DFT results

We ran r2SCAN on Cu$_{3}$Pt$_{12}$Co (P4/mmm) and found that its mean Bader charge (Co) is 0.81 e, its mean Bader charge (Pt) is -0.19 e and its mean Bader charge (Cu) is 0.51 e.
We ran r2SCAN on MgIn2Sn6 (C2/m) and found that its colour CIELAB (L*) is 76, its colour CIELAB (a*) is 2, its colour CIELAB (b*) is -9 and its colour CIELAB (C*) is 9.
When PtGe$_{2}$ (Pnnm) is calculated with r2SCAN, the field gradient Vzz (Ge) is 9.90 ×10²¹ V/m², the field gradient's asymmetry (Ge) is 0.67, the quadrupole coupling size (Ge) is 46.9 MHz and the highest NQR line (Ge) is 7.53 MHz.
We ran r2SCAN on AlMnFe$_{2}$ (F$\bar{4}$3m) and found that its magnetic moment is 2.02 μB/atom. When AlMnFe2 (Fm-3m) is measured, the saturation moment per atom is 0.3425 μB (2 K, spontaneous magnetization).
We ran r2SCAN+rVV10 on UK$_{5}$S$_{5}$ (C2/m) and found that its nearest neighbours (U–S) is 2.58 Å and its nearest neighbours (K–S) is 2.99 Å.
When YB12H12 (C2/c) is calculated with r2SCAN, the hole density of states mass is 9.0 m_e and the effective density of valence states at 300 K is 6.8e+20 per cm³.
We ran HSE06 on Mg2(PO4)(OH)·3H2O (P21/c) and found that its computed band gap is 7.04 eV.
When Zr4O (Cmce) is calculated with r2SCAN, the shear modulus is 58.7 GPa, the Young's modulus is 152 GPa, the Poisson ratio is 0.30, the density is 6.59 g/cm³, the hydrostatic bulk modulus is 123 GPa and the universal anisotropy index is 0.52.
We ran r2SCAN on Ti$_{3}$Sc (Pmm2) and found that its plasma frequency is 2.66 eV, its rms Fermi velocity is 2.72 ×10⁵ m/s, its resistivity times mean free path is 20.3 ×10⁻¹⁶ Ω m², its lowest plasma frequency is 2.28 eV, its highest plasma frequency is 2.90 eV and its resistivity times mean free path along best axis is 17.4 ×10⁻¹⁶ Ω m².
When SiO2 (Cmce) is calculated with r2SCAN, the field gradient Vzz (Si) is -0.47 ×10²¹ V/m² and the field gradient's asymmetry (Si) is 0.91.
We ran r2SCAN+U+rVV10 on C$_{2}$H$_{8}$N$_{2}$O$_{7}$V$_{2}$Zn$_{2}$ (P2$_{1}$) and found that its shear modulus is 21.7 GPa, its Young's modulus is 56.6 GPa, its Poisson ratio is 0.30, its density is 3.00 g/cm³, its hydrostatic bulk modulus is 45.2 GPa and its universal anisotropy index is 0.79.
When tin-119 Mössbauer spectra of BiSn$_{3}$Mg$_{4}$Sr$_{2}$ (P$\bar{4}$m2) is calculated with r2SCAN, the mean isomer shift against CaSnO3 or SnO2 is 1.96 mm/s.